First-principles data

- MgAu<sub>2</sub>SiS<sub>3</sub>Se (Cm, no. 8): PET-OMat-S (machine-learned potential) V/N 22.8 Å3/atom
- Ge<sub>6</sub>SnSi<sub>3</sub>C<sub>6</sub> (Pm, no. 6), biaxial ε<sub>∥</sub> = +1%, (001) plane: r2SCAN meta-GGA V/N 14.3 Å3/atom
- IrNb<sub>3</sub> (Pm-3n, no. 223), biaxial ε<sub>∥</sub> = -1.2%, (111) plane: DFT (PBEsol) V/N 16.4 Å3/atom; vs measured: unstrained IrNb3 (Pm-3n): volume 16.92 Å³/atom (diffraction)
- MoGd<sub>2</sub>O<sub>6</sub> (I-42m, no. 121), pressure: 8 GPa: DFT (PBEsol) V/N 13.7 Å3/atom
- PdHf (P4/nmm, no. 129), biaxial ε<sub>∥</sub> = +1.5%, (110) plane: HSE06 hybrid DFT V/N 18.7 Å3/atom
- Ga4SnSb2Te (Fmm2), I-42m order: r2SCAN meta-GGA V/N 29.4 Å3/atom
- In<sub>2</sub>Sc<sub>2</sub>BN<sub>5</sub> (R3m, no. 160): PET-OMAD-S (machine-learned potential) V/N 10.6 Å3/atom
- Ta<sub>2</sub>PbKO<sub>6</sub> (Fm-3m, no. 225): MACE-MPA-0 (machine-learned potential) V/N 13.4 Å3/atom